Formula, Symmetry, Case, Theory, Mean atomic volume [Å³ per atom], measured
Zr-Rh-Cu compound Zr4RhCu, Cmmm, -, r2SCAN+SOC, 19.3, -
C54-titanium disilicide, -, -0.8% biaxial strain in the (100) plane, r2SCAN+rVV10, 13.7, unstrained TiSi2 (Fddd): volume 14.14 Å³/atom (diffraction)